LDA predicts that Be2Hf (space group P6/mmm) (+2.25% uniaxial deformation along [11-20]) has a volume per atom of 12.7 Å³ per atom.
rev-vdW-DF2 predicts that ordered WSe0.25Te1.75 (space group Pm) has a volume per atom of 24.9 Å³ per atom.
optB88-vdW gives CrTa4VB6 (space group P2/m) a volume per atom of 11.3 Å³ per atom.
r2SCAN gives Pb3STeSe (space group C2/m) a volume per atom of 30.2 Å³ per atom.
PET-OMAD-S (machine-learned potential) predicts that Pb3SnSeTe2S (space group Pmm2) (+0.8% (001) biaxial strain) has a volume per atom of 30.1 Å³ per atom.
When unstrained FeSi2 (P4/mmm) is measured, the volume is 12.47 Å³/atom (diffraction). MS-B86bl gives γ-iron disilicide (+1.5% (111) biaxial strain) a volume per atom of 12.9 Å³ per atom.
EAM (force field) gives CoNiCu3 (space group Imm2) a volume per atom of 11.5 Å³ per atom.
r2SCAN predicts that TaVGe (space group I4/mmm) has a volume per atom of 15.2 Å³ per atom.
PBEsol gives AlSr2NbO6 (space group P4/mmm) a volume per atom of 12.0 Å³ per atom.
r2SCAN predicts that Cd3ZnS2Se2 (space group P3m1) has a volume per atom of 25.6 Å³ per atom.
SevenNet-0 (machine-learned potential) predicts that Zr3Ge2SiN8 (space group R3m) has a volume per atom of 11.8 Å³ per atom.
r2SCAN gives Ca2Au2Cu3 (space group C2/m) a volume per atom of 18.9 Å³ per atom.
PBEsol gives TaAu2Cu (space group P4/mmm) a volume per atom of 15.6 Å³ per atom.
BEEF-vdW predicts that Ni3CuO (space group Pm-3m) has a volume per atom of 11.1 Å³ per atom.
r2SCAN gives BaCaTaNbO6 (space group F-43m) a volume per atom of 13.3 Å³ per atom.
MACE-MPA-0 (machine-learned potential) predicts that Ru3Cu (space group Pmm2) has a volume per atom of 13.4 Å³ per atom.
MACE-MPA-0 (machine-learned potential) predicts that Ni2Pd2GeSi (space group P4/mmm) has a volume per atom of 14.7 Å³ per atom.
HSE06 gives Pt7Ge3Si (space group P-6m2) a volume per atom of 15.8 Å³ per atom.
When C7H3IN4 (P21) at ambient pressure is measured, the volume is 13.22 Å³/atom (100 K, diffraction). PET-OMAD-S+D3(BJ) (machine-learned potential) gives C7H3IN4 (space group P21) (at 4.5 GPa) a volume per atom of 10.3 Å³ per atom.
r2SCAN+SOC gives ZrIrSb (space group P-62m) a volume per atom of 19.6 Å³ per atom.
r2SCAN predicts that Ag3Cd2PO6 (space group C2/m) has a volume per atom of 13.4 Å³ per atom.
PBEsol predicts that Nb6WPd (space group I4/mmm) has a volume per atom of 16.9 Å³ per atom.
When C7H6ClNO2 (P-1) at ambient pressure is measured, the volume is 10.99 Å³/atom (293 K, diffraction). CHGNet 0.3.0+D3(BJ) (machine-learned potential) gives C7H6ClNO2 (space group P-1) (under 3 GPa) a volume per atom of 8.6 Å³ per atom.
HSE06+D3 gives In7GaSe4S4 (space group P3m1) (at 1 GPa) a volume per atom of 26.8 Å³ per atom.
r2SCAN predicts that Hf2TiRu (space group P4/mmm) (+0.75% (001) biaxial strain) has a volume per atom of 18.4 Å³ per atom.
PBEsol predicts that NaLiZnO2 (space group P3m1) has a volume per atom of 10.8 Å³ per atom.
PET-OMAD-S (machine-learned potential) gives Ti2Ta5 (space group I4/mmm) (-2.4% (100) biaxial strain) a volume per atom of 17.1 Å³ per atom.
PBEsol predicts that ordered Zr0.5Ti0.5C (space group P-3m1) has a volume per atom of 11.3 Å³ per atom.
HSE06 gives Ti8Fe6IrPt (space group I4/mmm) (-2% (110) biaxial strain) a volume per atom of 13.0 Å³ per atom.
rev-vdW-DF2 predicts that Hf4TaSe8Te2 (space group P3m1) has a volume per atom of 25.2 Å³ per atom.
r2SCAN predicts that BaPAs (space group P21/m) has a volume per atom of 27.7 Å³ per atom.
PET-OMat-S (machine-learned potential) predicts that Fe3Co3PdNi5 (space group Pmm2) (under 16 GPa) has a volume per atom of 10.4 Å³ per atom.